Calculations on TiNb2Mo (Immm) with r²SCAN yield an a of 3.241 angstrom, a lattice parameter b of 4.597 angstrom, a c-axis length of 9.155 angstrom, a ρ_calc of 8.026 g cm⁻³ and a mean nearest-neighbour distance of 2.733 angstrom.

Calculations on NbPtS4 (P2/m) with r²SCAN+D3(BJ) yield an a of 5.617 angstrom, a lattice parameter b of 3.512 angstrom, a c-axis length of 6.002 angstrom, a ρ_calc of 5.838 g cm⁻³, a mean nearest-neighbour distance of 2.421 angstrom and an interaxial angle β in the conventional cell of 90.55 degrees.

Calculations on tantalum phosphide (I41md) (+0.8% uniaxial strain along [110]) with r²SCAN yield an a of 3.335 angstrom, a c-axis length of 11.37 angstrom, a ρ_calc of 11.13 g cm⁻³, a mean nearest-neighbour distance of 2.527 angstrom, a shortest P–X distance (X in the first shell) of 2.527 angstrom and a longest P bond length in the first coordination shell of 2.548 angstrom. In experiments on unstrained TaP (body-centred tetragonal, non-centrosymmetric, I41md), a = 3.32, c = 11.34 Å (single crystal, 300 K, x-ray diffraction). In experiments on unstrained TaP (tetragonal, I41md), the density is 11.15 g/cm³.

With r²SCAN, we obtain for LaAuTiO4 (P4/nmm) (at 9 GPa) an a of 3.615 angstrom, a c-axis length of 13.58 angstrom, a ρ_calc of 8.374 g cm⁻³, a mean nearest-neighbour distance of 2.071 angstrom and a mean distance between the Au site and its first-shell neighbors of 2.347 angstrom.